DFT results

Formula, Symmetry, System, experiment, Theory, Remark, E_vac − E_VBM [eV]
GaTeCl, Pnnm, "2D form, 3 layers", -, PBE+D3(BJ), -, 6.45
Al6P2As3Sb, Cm, "(010) surface, 6.1 Å film", -, PW91, -, 5.28
SnZnSe2, R3m, "sheet, 1 layer", -, HSE03, doubtful, 6.70
K2TiF6 (potassium titanium fluoride), P-3m1, "(10-10) surface, 4.9 Å film", -, r2SCAN+D3(BJ)-ATM, -, 7.64
SnSb2Te4, R-3m, "sheet, 2 layers", -, r2SCAN+rVV10, -, 4.78
Cu2SnS3, Cc, "(010) surface, 5.8 Å film", "Cu2SnS3 (Cc): ionisation energy 5.18 eV (powder, photoemission yield spectroscopy)", HSEsol, -, 5.68
laurionite-type HPbOBr, -, "(100) surface, 10.9 Å film", -, HSE06@PBE, -, 7.28
KInTe2 (potassium indium telluride), I4/mcm, "(101) surface, 11.4 Å film", -, DFT (PBE), -, 4.81
chalcopyrite MgSiN2, I-42d, "(110) surface, 6.5 Å film", -, HSE06@PBE, -, 6.16
BiSbS3, -, sheet, -, HSEsol, -, 6.30
zinc-blende AlAs, F-43m, "(110) surface, 8.0 Å film", AlAs (F-43m): ionisation energy 6 eV, WC, -, 5.37
diamond (C), -, "(110) surface, 12.6 Å film, hydrogen-capped", -, PBE0@PBE, -, 3.92
rutile GeO2, P42/mnm, "(100) surface, 4.4 Å film", -, HSE06@PBE, -, 9.97
PbCdSnTe3 (lead cadmium tin telluride), P3m1, "(11-20) surface, 8.8 Å film", -, DFT (PBEsol), -, 4.65
InTl2GaSe4 (indium thallium gallium selenide), P2/m, "(110) surface, 17.0 Å film", -, DFT (PBE), -, 4.62
Al4PAsSb2, R3m, "(11-20) surface, 10.5 Å film", -, hybrid DFT (HSE06), -, 5.41
MoSSe, P-3m1, "sheet, 5 layers", -, MS2, doubtful, 5.51
BiSbSe2Te, R3m, "sheet, 1 layer", -, HSE06@PBE, doubtful, 5.35
MgO, Fm-3m, "(001) surface, 10.5 Å film", MgO (Fm-3m): ionisation energy 6.7 eV (MIES), PW91, -, 5.22
1T-SnSe2, -, "2D form, 3 layers", -, HSE06@PBE, -, 6.34
intermetallic HfZrNi2Sn2, R3m, "(11-20) surface, 4.3 Å film", -, DFT (PBE), -, 4.09
AlInPSb, R3m, "(11-20) surface, 6.4 Å film", -, DFT (r2SCAN), -, 5.31
chalcopyrite GaCuSe2, I-42d, "(110) surface, 3.9 Å film", -, HSE06+D3(BJ), -, 6.20
Ge2N2O, Cmc21, "(110) surface, 19.7 Å film", -, HSE06@PBE, -, 7.55